Simulation summary

Crystal, Symmetry, System, expt., Functional, Result
Si5Ge3, P-43m, "In substituting for Si (next to 4 Si), 10% In", -, r²SCAN, a 5.592 Å; mean dopant–neighbour distance over the 4 closest atoms 2.509 Å; ΔV_atom/V_atom 4.169 %
TaWSeTe3, "P3m1, no. 156", "substitutional vanadium on the W site, 1 in every 4 substituted", -, rev-vdW-DF2, a 3.549 Å; unit-cell edge length c 13.64 Å; mean dopant–neighbour distance over the 6 closest atoms 2.624 Å; ΔV_atom/V_atom -0.474 %
CuCrTe2, P-4m2, -, -, rev-vdW-DF2, a 4.010 Å; unit-cell edge length c 6.074 Å; mass density 6.303 g/cm^3; mean distance to the closest neighbouring atom 2.634 Å; average spacing between neighboring layers 6.074 Å
TiBaSi3O9, "P-6c2, no. 188", -, "a = 6.61, c = 9.73 Å", GGA-PBE, a 6.719 Å; unit-cell edge length c 9.890 Å
rhombohedral potassium metaniobate, "R3m, no. 160", "point defect Ru_Nb, 1 in every 7 substituted", -, r²SCAN, a 5.652 Å; unit-cell edge length c 6.939 Å; mean dopant–neighbour distance over the 3 closest atoms 1.898 Å; ΔV_atom/V_atom -1.646 %
ZrSSe, "P1, no. 1", -, -, rVV10, a 6.516 Å; b lattice parameter 7.110 Å; unit-cell edge length c 7.111 Å
ordered CdS0.2Se0.8, "R3m, no. 160", -, -, GGA-PBE, a 4.346 Å; unit-cell edge length c 53.27 Å; mass density 5.202 g/cm^3; mean distance to the closest neighbouring atom 2.648 Å; shortest nearest-neighbor distance 2.572 Å
hafnium(IV) sulfide (HfS2), -, "point defect Br_S in a sheet, 1 in every 24 substituted", -, GGA-PBEsol, a 3.585 Å; separation of the outermost nuclei along the surface normal 3.144 Å; mean dopant–neighbour distance over the 3 closest atoms 2.800 Å; change in the in-plane area per atom -0.253 %
Bi2Sb2SeTe5, "P2/m, no. 10", -, -, PBE+D3(BJ), a 7.412 Å; b lattice parameter 4.285 Å; unit-cell edge length c 10.32 Å; mass density 7.179 g/cm^3; mean distance to the closest neighbouring atom 3.026 Å; conventional unit cell angle β 103.4 °
ordered ZnS0.5Se0.5, "P63mc, no. 186", -, -, GGA-PBEsol, a 3.883 Å; unit-cell edge length c 12.74 Å
defect chalcopyrite zinc gallium sulfide, -, "point defect Co_Ga (site 2 of 2), 1 in every 10 substituted", -, GGA-PBEsol, a 5.260 Å; ΔV_atom/V_atom -0.650 %
ZnSiP2, P3m1, -, -, GGA-PBEsol, a 3.746 Å; unit-cell edge length c 6.214 Å
NiYSb, "F-43m, no. 216", -, a = 6.312 Å (diffraction), GGA-PBEsol, a 6.272 Å; mass density 7.252 g/cm^3; mean distance to the closest neighbouring atom 2.716 Å; mean interatomic distance between yttrium and its 4 nearest neighbouring atoms 2.716 Å
hexagonal tungsten silicide, "P6222, no. 180", -, "a = 4.61, c = 6.415 Å (hexagonal C40)", r²SCAN, a 4.581 Å; unit-cell edge length c 6.612 Å
Al2GaBN4, "Pm, no. 6", -, -, r2SCAN+rVV10, a 3.111 Å; b lattice parameter 2.940 Å; unit-cell edge length c 8.837 Å
AlCuAg2, "P3m1, no. 156", -, -, GGA-PBEsol, a 2.830 Å; unit-cell edge length c 8.670 Å; mass density 8.457 g/cm^3; mean distance to the closest neighbouring atom 2.620 Å; shortest nearest-neighbor distance 2.519 Å
MoW2Si6, "C222, no. 21", -, -, GGA-PBEsol, a 4.579 Å; b lattice parameter 7.941 Å; unit-cell edge length c 6.597 Å
Ir4Mn3Al, Im-3m, "Ge substituting for Mn, 1 in 12", -, GGA-PBEsol, a 6.000 Å; mean dopant–neighbour distance over the 8 closest atoms 2.585 Å; ΔV_atom/V_atom 0.353 %
Al8RuTaTi2, "Amm2, no. 38", -, -, GGA-PBE, a 7.796 Å; b lattice parameter 3.984 Å; unit-cell edge length c 12.13 Å
ceria (cerium(IV) oxide), -, "point defect N_O, 6.25% N doping", -, GGA-PBE, a 5.472 Å; mean dopant–neighbour distance over the 4 closest atoms 2.378 Å; ΔV_atom/V_atom 0.483 %
boron monophosphide (BP), -, 2D form, -, GGA-PBE, a 3.216 Å; separation of the outermost nuclei along the surface normal 0.000 Å
TaTiCN, "R3m, no. 160", "point defect F_C, 1 in every 7 substituted", -, r²SCAN, a 3.097 Å; unit-cell edge length c 15.23 Å; mean dopant–neighbour distance over the 6 closest atoms 2.409 Å; ΔV_atom/V_atom 1.377 %
Fe6PtNi, Fm-3m, -, -, GGA-PBE, a 7.346 Å
AlGa2N3, "Cm, no. 8", -, -, GGA-PBE, a 11.73 Å; b lattice parameter 3.188 Å; unit-cell edge length c 7.566 Å; mass density 5.067 g/cm^3; mean distance to the closest neighbouring atom 1.931 Å; conventional unit cell angle β 105.1 °
C11b AlCr2, -, -, "a = 3, c = 8.63 Å (C11), density = 5.633 g/cm³ (X-ray)", GGA-PBE, a 2.962 Å; unit-cell edge length c 8.637 Å; mass density 5.742 g/cm^3; mean distance to the closest neighbouring atom 2.465 Å; shortest nearest-neighbor distance 2.382 Å
Li3Cl2Br, "P3m1, no. 156", "point defect Te_Br (site 2 of 2), 1 in every 8 substituted", -, GGA-PBE, a 4.012 Å; unit-cell edge length c 19.65 Å; mean dopant–neighbour distance over the 4 closest atoms 2.741 Å; ΔV_atom/V_atom 1.058 %
SiGe, Pmm2, "As substituting for Ge (next to 4 Si), 1 in 16", -, GGA-PBE, a 3.958 Å; b lattice parameter 7.951 Å; unit-cell edge length c 5.619 Å; mean dopant–neighbour distance over the 4 closest atoms 2.474 Å; ΔV_atom/V_atom 0.068 %
BaNa4K, "P-6m2, no. 187", -, -, GGA-PBEsol, a 7.202 Å; unit-cell edge length c 12.04 Å
zirconium(III) nitride (ZrN), "I4/mmm, no. 139", "point defect W_Zr, -0.75% biaxial strain in the (001) plane, 1/16 doping", -, GGA-PBE, a 3.224 Å; unit-cell edge length c 4.583 Å; mean dopant–neighbour distance over the 6 closest atoms 2.274 Å; ΔV_atom/V_atom -0.631 %
Co4NbTi, "F-43m, no. 216", "point defect Sc_Nb, 1 in every 4 substituted", -, GGA-PBEsol, a 6.604 Å; mean dopant–neighbour distance over the 16 closest atoms 2.799 Å; ΔV_atom/V_atom 0.564 %
AlGa2InP4, "P-4m2, no. 115", -, -, GGA-PBEsol, a 3.923 Å; unit-cell edge length c 11.14 Å
AlGaCu2S4, "I-4, no. 82", "point defect Cd_Al, 1 in every 4 substituted", -, GGA-PBE, a 5.366 Å; unit-cell edge length c 10.76 Å; mean dopant–neighbour distance over the 4 closest atoms 2.507 Å; ΔV_atom/V_atom 1.989 %